Calculated properties

compound  space group  case  functional  remark  result  measured
AgCuS$_{2}$  P2$_{1}$/c  -  PET-OMat-S (machine-learned potential)  doubtful: it relaxed to a cell whose proportions differ from the given one's by over 8%  cell volume per atom 18.8 Å^3/atom  -
Co$_{2}$GeSi(001)  P2$_{1}$  4.5 Å film  GGA-PBE  -  vacuum work function 4.44 eV  -
GaAl$_{2}$As$_{3}$(010)  Imm2  6.0 Å film  r²SCAN  -  VBM depth below vacuum 5.41 eV  -
AlB2-type ThAl$_{2}$(11$\bar{2}$0)  -  6.6 Å film  r²SCAN  -  vacuum work function 4.11 eV  -
hexagonal cadmium telluride(10$\bar{1}$0)  -  4.0 Å film  r2SCAN+D4  -  VBM depth below vacuum 5.56 eV  CdTe (F-43m): ionisation energy = 5.8 eV
HCdOCl  P6$_{3}$mc  S dopant on a Cl site (SCl), 1 in 8  PET-OMat-S (machine-learned potential)  -  energy of substitution 2.56 eV  -
TaTiC$_{2}$(110)  P4/mmm  10.9 Å film  LDA (VWN)  doubtful: it includes the strain energy of another functional's geometry  surface energy γ 1.99 J/m2  -
GaAl$_{3}$As$_{4}$  Amm2  neutral As vacancy (VAs) (next to 4 Al), 32-atom cell, from the pure elements  GGA-PBE  doubtful: it includes the strain energy of another functional's geometry  E$_{f}$ 3.80 eV  -
alpha-quartz silica  P3$_{1}$21  -  GGA-PBEsol  -  cell volume per atom 12.9 Å^3/atom  volume = 12.56 Å³/atom (diffraction)
MgSnGe4O6  Pmm2  -  rVV10  -  harmonic mean of the directional hole effective masses 1.089 m_e; ω$_{max}$(Γ) of the simulation cell 551.3 cm⁻¹  -
NaPb$_{3}$(111)  Pm$\bar{3}$m  16.8 Å film  r²SCAN  -  surface energy γ 0.35 J/m2  -
CoNi$_{2}$Si$_{6}$  Immm  -  GGA-PBEsol  -  electronic density of states near the Fermi level (within about 0.4 eV) 0.168 states/eV per atom  -
Si$_{8}$GeCSn$_{6}$  Amm2  -  GGA-PBE  -  cell volume per atom 24.1 Å^3/atom  -
CsBC7  Amm2  neutral O interstitial, 36-atom cell  WC  doubtful: the moment doesn't fit the electron count, so bands are partly filled on this k-mesh  total magnetization of the cell 1.095 Bohr magnetons; highest spin moment of any atom 0.852 Bohr magnetons  -
TaW$_{3}$S$_{6}$Te$_{2}$  P3m1  -  PBE+D3(BJ)  doubtful  electronic density of states near the Fermi level (within about 0.4 eV) 0.242 states/eV per atom  -
ZrSeTe  -  Bi dopant on a Te site (BiTe) in a sheet, under -2% of biaxial strain in its plane, 25% Bi  GGA-PBE  -  distance between the outermost atomic planes 3.734 Å; mean dopant-site bond length (CN = 3) 3.121 Å; relative variation of the area per atom 0.000 %  -
B2 nickel monoaluminide(110)  -  10.1 Å film  GGA-PBE  -  vacuum work function 4.60 eV  work function = 4.81 eV (CsCl structure (B2), (110) face, photoemission low-energy cutoff)
SnGeN2  Ima2  (010) surface, 3.8 Å film  HSE06+D3(BJ)  -  calculated electronic band gap 1.77 eV  -
H-phase Ti$_{2}$AlN  -  Ge dopant on an Al site (GeAl), 1 in 8  r²SCAN  -  unit cell dimension a 2.979 Å; c-axis length 13.56 Å; mean dopant-site bond length (CN = 12) 2.882 Å; ΔV$_{atom}$/V$_{atom}$ -0.532 %  -
Ba$_{2}$PdO$_{3}$(010)  Immm  8.3 Å film  GGA-PBE  -  VBM depth below vacuum 3.04 eV  -
SnSb$_{2}$Te$_{4}$  R$\bar{3}$m  two-dimensional structure, 2 layers  optB88-vdW  -  electron affinity 4.58 eV  -
WMoSTe$_{3}$  C2/m  -  DFT-LDA  -  effective mass of electrons 0.49 m_e  -
Pt$_{2}$SSe$_{2}$Te  Pm  neutral Pt vacancy (VPt) (next to 2 S, 3 Se and 1 Te), 24-atom cell  rev-vdW-DF2  -  electronic density of states near the Fermi level (within about 0.4 eV) 0.342 states/eV per atom  -
Ta$_{3}$NbO$_{10}$  Amm2  N dopant on an O site (NO) (site 3 of 6), 1 in 20  DFT-LDA  -  calculated largest spacing between adjacent energy levels near the Fermi level 1.239 eV; calculated energy separation between the highest filled and lowest empty states 0.449 eV  -
Zr$_{2}$NbMoN$_{4}$  Pmm2  neutral Zr vacancy (VZr) (site 2 of 2), 32-atom cell, from the pure elements  r²SCAN  -  E$_{f}$ 3.86 eV  -
TiPtSi  Pnma  As substituting for Si, 25% As  DFT-LDA  doubtful  total magnetization of the cell 0.123 Bohr magnetons; highest spin moment of any atom 0.030 Bohr magnetons  -
magnesium oxide  Fm$\bar{3}$m  -  GGA-PBEsol  -  unit cell dimension a 4.218 Å; D$_{calc}$ 3.567 g cm⁻³; average nearest-neighbor distance 2.109 Å; minimum nearest-neighbour distance 2.109 Å  a = 4.212 Å (powder, 298 K, fine-grained sample, X-ray camera), density = 3.58 g/cm³ (Irtran 5)
c-boron nitride(110)  -  6.4 Å film  HSE06@PBE  -  calculated electronic band gap 3.73 eV  bulk BN (cubic, F-43m): band gap = 6.0 eV
RbLiSe  P4/nmm  Pt dopant on a Li site (PtLi), 1 in 8  r²SCAN  -  unit cell dimension a 4.614 Å; c-axis length 7.470 Å; mean dopant-site bond length (CN = 4) 2.676 Å; ΔV$_{atom}$/V$_{atom}$ -0.034 %  -
GeSb$_{2}$Se$_{2}$Te$_{2}$  R3m  -  rev-vdW-DF2  doubtful: the gap is so narrow that the bands may be inverted  effective mass of electrons 0.12 m_e  -
rock salt lithium chloride  -  neutral Cl vacancy (VCl), 32-atom cell  GGA-PBEsol  -  total magnetization of the cell 1 Bohr magnetons; highest spin moment of any atom 0.015 Bohr magnetons  -
VNbCN  P3m1  neutral interstitial H atom (H$_\text{i}$), under -1.5% of biaxial strain in the (0001) plane, 36-atom cell, from the pure elements  WC  doubtful: it includes the strain energy of another functional's geometry  E$_{f}$ 1.11 eV  -